Calculations on Ni$_{2}$PtCo$_{3}$Mn$_{2}$ (Pmm2) with DFT (r2SCAN) yield an atomic volume of 12 Å³ per atom.

Calculations on KNaTl2Cl8 (I-4) (-2% uniaxial strain along [100]) with MACE-MPA-0 (machine-learned potential) yield an E(ε) − E(0) of 0.520 meV per atom and a uniaxial stress (tension positive) of -0.261 GPa.

With DFT (PBEsol), we obtain for Zn$_{2}$CaO$_{3}$ (P3m1) a ΔH$_{f}$ of -1.9 eV per atom.

Calculations on C$_{8}$H$_{10}$P$_{2}$ (P2$_{1}$/c) (at 4 gigapascals) with HSE06+D3(BJ) yield a computed E$_{g}$ of 3.9 eV.

Calculations on Pt$_{3}$Co$_{4}$Ti (I4/mmm) (at 9 gigapascals) with DFT (PBEsol) yield a magnetic moment per atom of 0.6 μB/atom.

With EV93, we obtain for Cu$_{2}$TiIn$_{3}$O$_{6}$ (C2/m) (remark: doubtful) a spin polarization near the Fermi level of 21.63 % and a largest on-site spin moment of 0.415 Bohr magnetons.

With hybrid DFT (HSE06), we obtain for CsRb3Pd2H8 (P-4) (at 1 GPa) a computed E$_{g}$ of 4.3 eV.

Calculations on AgHBr$_{2}$ (I4/mcm) with MACE-MPA-0 (machine-learned potential) (remark: without LO-TO splitting) yield a highest Γ-point phonon frequency of 777 cm-1.

Calculations on MgNb2O6 (P-31m) (on the lattice of MgV2O6) with hybrid DFT (HSE06) yield a mean nearest-neighbor separation of 1.936 angstrom and an average Nb-site bond length (6 nearest neighbors) of 1.925 angstrom.

Calculations on ScCa$_{2}$SbO$_{6}$ (Fm-3m) with hybrid DFT (HSE06) yield a density ρ of 4.486 g cm⁻³, a mean nearest-neighbor separation of 2.132 angstrom, a cell parameter a of 7.978 angstrom and an average Sb-site bond length (6 nearest neighbors) of 1.948 angstrom.

Experiment gives CrNaSe2 (R-3m) at ambient pressure a saturation moment per atom of 0.75 μB (single crystal, in a saturating field, 2 K, SQUID magnetometry). With hybrid DFT (HSE06), we obtain for CrNaSe$_{2}$ (P-3m1) (at 1.5 gigapascals) a magnetic moment per atom of 0.8 μB/atom.

With DFT (PBEsol), we obtain for MnReB8 (P2/m) a v$_{L}$ (polycrystal) of 9.165 km/s, a S-wave velocity of the polycrystalline material of 5.679 km/s and a Debye temperature from elastic constants of 945.0 K.